Q: What does PBE+D3(BJ) give for TaMoS3Se (P3m1, No. 156) (+3% biaxial strain in the (0001) plane)?
A: The calculated band gap Eg is 0.00 eV.

Task: estimate the LAK result for HfZrSiGe (Pm, No. 6) (+2% biaxial strain in the (001) plane).
Answer: calculated band gap Eg 0.00 eV

Q: What does GW (G0W0 from PBE) give for monoclinic hafnium(IV) oxide (-1% biaxial strain in the (100) plane)?
A: The calculated band gap Eg is 5.50 eV.
When unstrained HfO2 (monoclinic, P21/c) is measured, the band gap is 5.7 eV.

Task: estimate the GW (G0W0 from PBEsol) result for Na2YAuCl6 (Fm-3m, No. 225) (at 6 GPa).
Answer: calculated band gap Eg 3.22 eV

Task: estimate the DFT-PBE result for titanium orthosilicate (P2, No. 3).
Answer: calculated band gap Eg 4.03 eV

Q: What does DFT-r2SCAN give for HfZrTi2O8 (C222, No. 21) (-2% biaxial strain in the (100) plane)?
A: The calculated band gap Eg is 2.58 eV.

Task: estimate the DFT (LDA) result for HfTiOs2As2 (Amm2, No. 38) (-0.5% biaxial strain in the (100) plane).
Answer: calculated band gap Eg 0.00 eV

Q: What does DFT (LDA) give for Ni3Zn (Pm-3m) (on the lattice of Ni3Si)?
A: The calculated band gap Eg is 0.00 eV.

Task: estimate the HSE06@PBE result for CdHgZn2S4 (P3m1, No. 156).
Answer: calculated band gap Eg 1.59 eV

Q: What does DFT-HSE06 give for Mg2AsI (R3m, No. 160)?
A: The calculated band gap Eg is 1.41 eV.

Q: What does DFT-PBEsol give for Mo2SSe2Te (P3m1, No. 156) (-0.75% biaxial strain in the (0001) plane)?
A: The calculated band gap Eg is 0.33 eV.

Task: estimate the PBEsol+D3 result for zinc monoxide.
Answer: calculated band gap Eg 0.96 eV
In the lab, it shows a band gap of 3.37 eV (wurtzite, bulk).

Q: What does DFT-PBEsol give for HfZr2NbO8 (Pmm2, No. 25) (+1.6% uniaxial strain along [001])?
A: The calculated band gap Eg is 0.00 eV.

Q: What does HSE06@PBE give for Sb2WO6 (Aea2, No. 41) (+1.5% biaxial strain in the (010) plane)?
A: The calculated band gap Eg is 2.41 eV.
As measured, Sb2WO6 (P-1) has a band gap of 2.38 eV (nanostructure, UV-vis absorption edge of a suspension).

Q: What does HSE06@PBE give for HAlO2 (Cmc21, No. 36) (-0.8% biaxial strain in the (010) plane)?
A: The calculated band gap Eg is 7.26 eV.

Q: What does DFT-HSE06 give for a nanosheet of diantimony tritelluride (-1.5% biaxial strain in its plane)?
A: The calculated band gap Eg is 1.04 eV.

Task: estimate the rSCAN result for Ta2WMo2 (Fmmm, No. 69) (+3% biaxial strain in the (001) plane, other dimensions held).
Answer: calculated band gap Eg 0.00 eV

Q: What does B3LYP give for 2H-stannic sulfide (P-3m1, No. 164)?
A: The calculated band gap Eg is 2.43 eV.
Experimentally, SnS2 (P-3m1) has a band gap of 2.34 eV (indirect absorption edge at 5-300 K).

Task: estimate the PBE0@PBE result for lithium fluoride.
Answer: calculated band gap Eg 12.32 eV
As measured, it has a band gap of 13.7 eV (single crystal, direct).

Q: What does DFT-r2SCAN give for CsRbClI (P4mm, No. 99) (-2.4% biaxial strain in the (001) plane)?
A: The calculated band gap Eg is 4.77 eV.

Q: What does DFT-r2SCAN give for CaPd2Si2 (I4/mmm, No. 139)?
A: The calculated band gap Eg is 0.00 eV.

Q: What does DFT-HSE06 give for Cs2Ge2Cl3Br3 (P-4m2, No. 115) (at 0.5 GPa)?
A: The calculated band gap Eg is 1.28 eV.

Task: estimate the DFT-r2SCAN result for hexagonal Na3Sb (P63/mmc).
Answer: calculated band gap Eg 0.97 eV
Experiment gives Na3Sb (P63/mmc) a band gap of 1.1 eV (hexagonal, Na3As type, n-type).

Q: What does DFT (LDA) give for Re2SSe3 (P-6m2, No. 187)?
A: The calculated band gap Eg is 0.00 eV.